Simulation summary

Au2MgSiS4 [I-42m], at 4 GPa
functional: PBE0@PBE
theoretical energy band gap: 2.32 eV

Mo2S3Te, two-dimensional crystal, biaxial in-plane strain ε = -3%
functional: HSE06@PBE
theoretical energy band gap: 1.70 eV

MgZn3O4 [Cm], +1.5% biaxial strain in the (001) plane
functional: PBE0@PBE
theoretical energy band gap: 3.64 eV
measured: Mg0.25Zn0.75O (alloy, wurtzite, P63mc): band gap 3.8 eV (film, 300 K, optical absorption)

rhombohedral AlYO3 [R-3c], at p = 2 GPa
functional: mBJ
theoretical energy band gap: 6.18 eV